compound & symmetry & case & functional & result & experimental value \\
\hline
D019 Co3Pt & P63/mmc & - & r2SCAN & magnetic moment 1.51 μB/atom & - \\
Zn5Se4S & I-4 & (210) surface & r2SCAN+rVV10 & ionization potential 6.02 eV & - \\
CdAl$_4$As$_4$Se & R3m & - & DD-RSH-CAM with spin-orbit coupling & calculated excess of the least direct gap over the band gap by DD-RSH-CAM 0.21 eV & - \\
Ga$_2$GeO$_5$ & Pnnm & - & an optimally tuned hybrid (PBE-based) & tuned share of exact exchange at short range 27.0 %; spread of the Wannier function that it's tuned on 0.88 Å² & - \\
Zr$_6$C$_5$ & C2/m & - & r2SCAN & magnetic moment 0.00 μB/atom & - \\
La$_3$RhSn (101) surface & Pnma & - & r2SCAN & work function 2.52 eV & - \\
YFe$_4$Al (331) surface & F-43m & - & r2SCAN & surface energy 1.74 J/m2 & - \\
Ti$_3$O$_5$ & C2/m & - & r2SCAN & bulk modulus 168 GPa & - \\
CaZr$_4$O$_9$ & P4/n & - & HSE06 & calculated least direct gap 5.54 eV; calculated band gap with spin-orbit coupling 5.28 eV; density 5.41 g/cm³; energy above competing phases 61 meV/atom & - \\
TeSe & P1 & - & phonons at Γ and the response to a field (r2SCAN+rVV10) & static permittivity, as AMSET was given it 24.1; polar phonon's effective energy 14 meV & - \\
HfSe$_2$ & P-3m1 & - & r2SCAN's bands fitted to HSE06's (with spin-orbit coupling) & band gap of the bands used, in HSE06 with spin-orbit coupling 0.65 eV & - \\
Tl$_2$AlF$_5$ & P4/mmm & - & r2SCAN+rVV10 & volume 17.7 Å³/atom & Tl2AlF5 (Cmcm): volume = 19.32 Å³/atom (diffraction) \\
CaHoV2O6 & Pc & - & derived from Berry phases for the Born charges (r2SCAN+U) & largest principal Born charge of V 7.83 e & - \\
Hf$_2$(CN$_2$)N$_2$ & P-3m1 & - & r2SCAN & lattice thermal conductivity in its best direction at 300 K by the Boltzmann equation in r2SCAN 3.76 W/(m K) & - \\
Sc8InS4 & I4/m & - & isotropic Eliashberg theory in r2SCAN & superconducting temperature by isotropic Eliashberg theory 0.0 K & - \\
SnS$_2$O$_6$F$_2$ & P2$_1$/c & - & PBE0 & calculated least direct gap 6.48 eV; density 2.90 g/cm³; energy above competing phases 11 meV/atom & - \\